Computed values

r2SCAN gives rhombohedral Al7Sb5As2 (R3m, No. 160) (+1% biaxial strain in the (0001) plane) an electron effective mass of 0.21 electron masses.
v2-sregTM predicts that orthorhombic Mg3PdAu5Zn3 (Imm2, No. 44) has a density of states within about 0.4 eV of the Fermi level of 0.262 states/eV per atom.
LDA predicts that hexagonal Hf3PdCoNiAl3 (P-6, No. 174) (remark: doubtful: it includes the strain energy of another functional's geometry) has a formation energy of -0.71 eV per atom.
PBEsol gives an ultrathin sheet of TiOCl a work function of 5.17 eV.
PET-MAD-S 1.6 (machine-learned potential) gives monoclinic P3Te2S2 (C2/m, No. 12) a formation energy of 0.23 eV per atom.
rev-vdW-DF2 predicts that cubic ordered Sn0.5Ge2.5N4 (F-43m, No. 216) (on the lattice of SnSi5N8) has a hole mass (harmonic mean over directions) of 0.924 m_e.
r2SCAN gives cubic Sc2Ni6B (Fm-3m, No. 225) (+1.6% uniaxial strain along [110]) a density of 7.100 g/cm³, a mean distance to the nearest neighbour of 2.110 Å, a shortest distance from Sc to its first shell of neighbours of 2.622 Å, a longest distance from Sc to its first shell of neighbours of 2.698 Å and a mean transverse strain of -0.780 %.
PBEsol predicts that tetragonal PrFe2C2 (I4/mmm, No. 139) has a density of states within about 0.2 eV of the Fermi level of 1.727 states/eV per atom, a spin polarisation near the Fermi level of 77.11 % and a largest spin moment on one atom of 1.854 μB.
DD-r2SCANH gives orthorhombic MgHF (Cmmm, No. 65) a calculated band gap of 7.56 eV.
r2SCAN+rVV10 predicts that trigonal W3Se2Te4 (P3m1, No. 156) (+0.8% uniaxial strain along [1-100]) has a volume of 24.9 Å³ per atom.
r2SCAN+D3(BJ) gives rhombohedral K2TeI6 (R-3, No. 148) a volume of 42.2 Å³ per atom.
HSE06 predicts that orthorhombic Sc2O3 (Pbca, No. 61) (+1.2% biaxial strain in the (100) plane) has a volume of 11.6 Å³ per atom. When unstrained Sc2O3 (Ia-3) is measured, the volume is 11.80 Å³/atom (diffraction).
r2SCAN gives HfRh5 (Cmmm) (+3% biaxial strain in the (100) plane) a density of states within about 0.2 eV of the Fermi level of 1.086 states/eV per atom and a mean in-plane stress, positive in tension of 9.026 GPa.
HSE06 predicts that monoclinic La2NiPtO6 (C2/m, No. 12) (spins 120° spiral) has a magnetic moment of 0.00 μB per atom.
SevenNet-0 (machine-learned potential) gives trigonal CdPtF6 (P-31c, No. 163) a lowest optical phonon at the zone centre (negative if imaginary) of 58.17 cm⁻¹.
r2SCAN gives TlIn4I5 (R-3m) a shear modulus (Hill average) of 5.97 GPa, a Young's modulus (Hill average) of 15.89 GPa, an elastic constant C11 of 23.74 GPa, an elastic constant C12 of 9.14 GPa and an elastic constant C13 of 14.00 GPa.
LDA gives an ultrathin sheet of SnS2 (remark: without LO-TO splitting) a highest zone-center phonon of 367 cm⁻¹.
HSE12 gives tetragonal W2SO5 (P4mm, No. 99) (+1.2% shear strain between [001] and [110]) a calculated smallest direct gap of 2.208 eV.
LDA gives tetragonal CO2 (P42/mnm, No. 136) (at 4 GPa) (remark: without LO-TO splitting) a highest zone-center phonon of 2447 cm⁻¹. In experiments on CO2 (alpha-CO2 (cubic), Pa-3), the highest zone-centre phonon is 2344 cm⁻¹ (film, 65 K, infrared transmission spectroscopy).
r2SCAN gives CsZn4N2As (P4/mmm) a reflectance at 589 nm of 29.82 %, a refractive index at 589 nm of 3.373, an extinction coefficient at 589 nm of 0.320, a refractive index at 193 nm of 1.391 and an extinction coefficient at 193 nm of 1.834.
PBEsol gives tetragonal Mn2CoSi (I4/mmm, No. 139) (remark: doubtful) a lowest optical phonon at the zone centre (negative if imaginary) of 186.3 cm⁻¹.
optB88-vdW gives orthorhombic Bi3Sb2Se (Immm, No. 71) an elastic Debye temperature of 141.0 K.
PET-OMat-S+D3(BJ) (machine-learned potential) predicts that trigonal ordered W0.5Mo0.5S1.25Te0.75 (P3m1, No. 156) has a lowest optical phonon at the zone centre (negative if imaginary) of 19.23 cm⁻¹.
PBEsol gives Hf2ZrCo9 (R-3m) a volume of 12.3 Å³ per atom.
HSE06+BSE predicts that cubic Mg2GeO4 (Fd-3m, No. 227) has a refractive index at 589 nm with excitons of 1.838. Experimentally, it has a refractive index of 1.769 (powder, at 589 nm, grain immersion in white light).
TPSS predicts that orthorhombic ordered K2Na0.25Li0.75As (Imm2, No. 44) has a calculated smallest direct gap of 0.445 eV.
HSE12 gives tetragonal PdCu2Al3 (P4/mmm, No. 123) (-0.8% biaxial strain in the (001) plane) a density of states within about 0.2 eV of the Fermi level of 0.147 states/eV per atom.
AM05 gives YO (Fm-3m) a density of states within about 0.2 eV of the Fermi level of 0.397 states/eV per atom and a mean Fermi velocity of 8.643 10⁵ m/s.
PET-MAD-S 1.6 (machine-learned potential) predicts that rhombohedral ordered In0.4Ga0.6N (R3m, No. 160) (+1% uniaxial strain along [11-20]) has a volume of 13.1 Å³ per atom.
GAM gives trigonal LaYCu2O4 (P-3m1, No. 164) a bulk modulus of 99 GPa.
RPA@r2SCAN gives tetragonal V6MoRu (P4/mmm, No. 123) a formation energy of -0.18 eV per atom.
r2SCAN+D3(BJ) gives tetragonal CTe2 (P42/mnm, No. 136) a lattice constant a of 6.887 Å, a lattice constant c of 4.602 Å, a density of 4.066 g/cm³, a mean distance to the nearest neighbour of 1.905 Å, a shortest distance from C to its first shell of neighbours of 1.905 Å and a longest distance from C to its first shell of neighbours of 1.905 Å.